Simulation summary

In the lab, CsH (Fm-3m) shows a band gap of 4.4 eV (at zero pressure). With HSE06@PBE, we obtain for a rubidium-for-cesium substitution in rock-salt cesium hydride (sublattice concentration 1/27) a theoretical largest gap near E$_{F}$ of 3.182 eV and a theoretical energy gap between occupied and unoccupied states of 3.182 eV. Calculations on a tantalum-for-tungsten substitution in WMoO$_{6}$ (P4mm) (sublattice concentration 1/4) with GGA-PBE yield a theoretical largest gap near E$_{F}$ of 0.554 eV and a theoretical energy gap between occupied and unoccupied states of 0.000 eV. With r2SCAN+D3(BJ), we obtain for a phosphorus-for-sulfur substitution (site 2 of 2) in Mg$_{3}$S$_{2}$Se (P3m1) (sublattice concentration 1/8) a theoretical largest gap near E$_{F}$ of 2.780 eV and a theoretical energy gap between occupied and unoccupied states of 0.000 eV. With r²SCAN, we obtain for a neutral native silicon interstitial in sinoite (disilicon dinitride oxide) (40-atom supercell) a theoretical largest gap near E$_{F}$ of 2.698 eV and a theoretical energy gap between occupied and unoccupied states of 2.698 eV. With GGA-PBEsol, we obtain for a fluorine-for-oxygen substitution (site 2 of 4) in Na$_{2}$La$_{2}$Si$_{3}$O$_{10}$ (I4/mmm) (10% F doping) a theoretical largest gap near E$_{F}$ of 2.319 eV and a theoretical energy gap between occupied and unoccupied states of 0.000 eV. Calculations on Hg substituting for Ga (site 2 of 8) in Ga4Se3S (P3m1) (4.17% Hg) with optB88-vdW yield a theoretical largest gap near E$_{F}$ of 0.649 eV and a theoretical energy gap between occupied and unoccupied states of 0.000 eV. In the lab, GaP (F-43m) shows a band gap of 2.25 eV (p-type). With PBE0@PBE, we obtain for gallium(III) phosphide (GaP) (R$\bar{3}$m) (with +0.75% equibiaxial strain applied parallel to (0001)) a theoretical largest gap near E$_{F}$ of 2.090 eV and a theoretical energy gap between occupied and unoccupied states of 2.090 eV. Experiment gives undoped Si3N4 (γ, spinel, Fd-3m) a band gap of 5.05 eV. With PBE+D3(BJ), we obtain for neutral hydrogen at an interstitial site in β-silicon nitride (28-atom supercell) a theoretical largest gap near E$_{F}$ of 4.054 eV and a theoretical energy gap between occupied and unoccupied states of 0.000 eV. Measurements on undoped Ga0.25Al0.75As (alloy, F-43m) find a band gap of 2.0 eV (300 K, indirect, Schottky barrier photoresponse). Calculations on an indium-for-gallium substitution in Al$_{3}$GaAs$_{4}$ (P$\bar{4}$3m) (sublattice concentration 1/4) with GGA-PBEsol yield a theoretical largest gap near E$_{F}$ of 1.143 eV and a theoretical energy gap between occupied and unoccupied states of 1.143 eV. With HSE06@PBE, we obtain for neutral antisite germanium on the silicon sublattice in Ge$_{3}$Si$_{3}$N$_{8}$ (R3) (28-atom supercell) a theoretical largest gap near E$_{F}$ of 4.488 eV and a theoretical energy gap between occupied and unoccupied states of 4.488 eV. With GGA-PBEsol, we obtain for a neutral vacant selenium site (site 2 of 2) in Bi$_{3}$SbSe$_{2}$Te$_{4}$ (Cm) (30-atom supercell) a theoretical largest gap near E$_{F}$ of 0.251 eV and a theoretical energy gap between occupied and unoccupied states of 0.251 eV. With GGA-PBEsol, we obtain for a copper-for-zinc substitution (site 1 of 5) in MgZn$_{5}$S$_{3}$Se$_{3}$ (P3m1) (sublattice concentration 1/15) a theoretical largest gap near E$_{F}$ of 1.305 eV and a theoretical energy gap between occupied and unoccupied states of 0.000 eV. Experimentally, undoped Sn3N4 (Fd-3m) has a band gap of 1.6 eV (powder, soft X-ray absorption and emission spectroscopy). With GGA-PBEsol, we obtain for a neutral vacant nitrogen site (site 4 of 4) in tin(IV) nitride (Sn$_{3}$N$_{4}$) (P31c) (28-atom supercell) a theoretical largest gap near E$_{F}$ of 0.714 eV and a theoretical energy gap between occupied and unoccupied states of 0.000 eV. Measurements on In0.75Ga0.25P (P63mc) find a band gap of 1.6 eV (nanostructure, 10 K, photoluminescence assigned to band-to-band emission). Calculations on a neutral vacant gallium site in In$_{3}$GaP$_{4}$ (P$\bar{4}$m2) (biaxially strained by +1.6% in the (001) plane (ordered-cell indices), supercell of 32 atoms) with PBEsol+D3 yield a theoretical largest gap near E$_{F}$ of 0.571 eV and a theoretical energy gap between occupied and unoccupied states of 0.000 eV. Experiment gives SiO2 (amorphous, fused silica) a band gap of 9.0 eV (298 K). Calculations on α-cristobalite SiO2 (P41212) with HSE06@PBE yield a theoretical largest gap near E$_{F}$ of 7.639 eV and a theoretical energy gap between occupied and unoccupied states of 7.639 eV. With GGA-PBEsol, we obtain for In$_{3}$GaO$_{6}$ (R3) a theoretical largest gap near E$_{F}$ of 1.408 eV and a theoretical energy gap between occupied and unoccupied states of 1.408 eV. Calculations on a fluorine-for-oxygen substitution (next to 1 Hf and 1 Zr) in Ba$_{2}$HfZrO$_{6}$ (P4/mmm) (16.7% F doping) with HSE yield a theoretical largest gap near E$_{F}$ of 4.711 eV and a theoretical energy gap between occupied and unoccupied states of 0.000 eV. Calculations on an aluminum-for-germanium substitution in phenacite-type germanium(IV) nitride (8.33% Al doping) with GGA-PBEsol yield a theoretical largest gap near E$_{F}$ of 2.193 eV and a theoretical energy gap between occupied and unoccupied states of 0.000 eV. With HSEsol, we obtain for a lead-for-scandium substitution (site 1 of 2) in GaSc$_{3}$O$_{6}$ (R$\bar{3}$) (sublattice concentration 1/12) a theoretical largest gap near E$_{F}$ of 2.449 eV, a theoretical energy gap between occupied and unoccupied states of 1.058 eV, a total spin moment per cell of 1 μB and a max. atomic spin moment m$_{s}$ of 0.183 μB. With HSEsol, we obtain for CdZn$_{2}$Te$_{3}$ (P6$_{3}$mc) a theoretical largest gap near E$_{F}$ of 1.671 eV and a theoretical energy gap between occupied and unoccupied states of 1.671 eV. As measured, Si0.5Ge0.5 (alloy, amorphous) has an optical gap of 1.45 eV (film, hydrogenated a-Si,Ge:H, about 50 at.% Ge, glow discharge, Tauc plot). Calculations on SiGe (Ama2) with AM05 yield a theoretical largest gap near E$_{F}$ of 0.408 eV and a theoretical energy gap between occupied and unoccupied states of 0.408 eV. With HSE06@PBE, we obtain for Ca$_{2}$MgCdN$_{2}$I$_{2}$ (Cmm2) a theoretical largest gap near E$_{F}$ of 1.706 eV and a theoretical energy gap between occupied and unoccupied states of 1.706 eV. Calculations on a neutral Ti interstitial in Cu2CdTiS4 (I-42m) (32-atom cell) with GGA-PBEsol (remark: doubtful: the moment doesn't fit the electron count, so bands are partly filled on this k-mesh) yield a theoretical largest gap near E$_{F}$ of 0.279 eV and a theoretical energy gap between occupied and unoccupied states of 0.000 eV. In experiments on Pb0.5Sr0.5TiO3 (alloy), the optical gap is 3.55 eV (film). Calculations on Cl substituting for O (4-fold site) in SrPbTi2O6 (P4mm) (16.7% Cl) with HSE (remark: doubtful) yield a theoretical largest gap near E$_{F}$ of 1.573 eV. With HSE06@PBE, we obtain for GaAl$_{2}$B$_{3}$N$_{6}$ (Cm) a theoretical largest gap near E$_{F}$ of 5.607 eV and a theoretical energy gap between occupied and unoccupied states of 5.607 eV. In the lab, Si (Cmcm) shows a band gap of 1.29 eV (powder, optical absorption edge). Calculations on open-framework Si (Si24) (Cmcm) with GGA-PBE yield a theoretical largest gap near E$_{F}$ of 0.516 eV and a theoretical energy gap between occupied and unoccupied states of 0.516 eV. With HSE06@PBE, we obtain for a neutral N vacancy (next to 1 B) in AlBN2 (R3m) (28-atom cell) a theoretical largest gap near E$_{F}$ of 2.138 eV, a theoretical energy gap between occupied and unoccupied states of 1.332 eV, a total spin moment per cell of 1 μB and a max. atomic spin moment m$_{s}$ of 0.087 μB. With WC, we obtain for Si$_{7}$Ge (P$\bar{4}$3m) a theoretical largest gap near E$_{F}$ of 0.293 eV and a theoretical energy gap between occupied and unoccupied states of 0.293 eV. With GGA-PBE, we obtain for a neutral vacant nitrogen site (next to 1 In, 3 Sc and 2 Y) in YSc$_{2}$InN$_{4}$ (I$\bar{4}$m2) (32-atom supercell) a theoretical largest gap near E$_{F}$ of 0.434 eV and a theoretical energy gap between occupied and unoccupied states of 0.000 eV. With r²SCAN, we obtain for a neutral vacant sulfur site (site 1 of 3) in Au$_{2}$SnS$_{3}$ (Cc) (36-atom supercell) a theoretical largest gap near E$_{F}$ of 1.125 eV and a theoretical energy gap between occupied and unoccupied states of 1.125 eV. Calculations on neutral selenium on the sulfur site (SeS) (site 4 of 4) in In8TeSeS6 (Cm) (32 atoms/cell) with HSE06@PBE yield a theoretical largest gap near E$_{F}$ of 1.751 eV and a theoretical energy gap between occupied and unoccupied states of 1.751 eV. With DFT-LDA, we obtain for CaC2-type barium peroxide a theoretical largest gap near E$_{F}$ of 2.124 eV and a theoretical energy gap between occupied and unoccupied states of 2.124 eV.